First-principles data

half-Heusler YNiSb, r2SCAN-optimized structure
functional: HSE06
theoretical E_g^dir: 1.50 eV

alpha-caesium antimony chloride [P321]
functional: HSE06, corrected for spin-orbit coupling
theoretical E_g^dir: 2.96 eV
expt.: Cs3Sb2Cl9 (orthorhombic beta phase, Pnma): optical gap 2.98 eV (UV-vis diffuse reflectance)

Ba3Er2P4S16 [Pbcn], r2SCAN-optimized structure
functional: HSE06
remark: 4f levels left out
theoretical E_g^dir: 3.43 eV

matlockite-type strontium fluoride chloride [P4/nmm]
functional: PBEsol
theoretical E_g^dir: 5.73 eV

Li2In2SiSe6 [Cc]
functional: r²SCAN0
theoretical E_g^dir: 3.48 eV
expt.: optical gap 2.54 eV (at an unstated temperature)

cotunnite-type lead dibromide [Pnma], structure relaxed with r2SCAN+rVV10
functional: QSGW with the vertex
theoretical E_g^dir: 5.33 eV
expt.: band gap 4.23 eV (from exciton spectrum)

GaBr3 [P21/c]
functional: rVV10
theoretical E_g^dir: 2.56 eV

Ba2GaSe4 [P21/c], on the r2SCAN+rVV10 structure
functional: mTASK
theoretical E_g^dir: 2.14 eV
expt.: band gap 1.63 eV (UV/vis/NIR diffuse reflectance)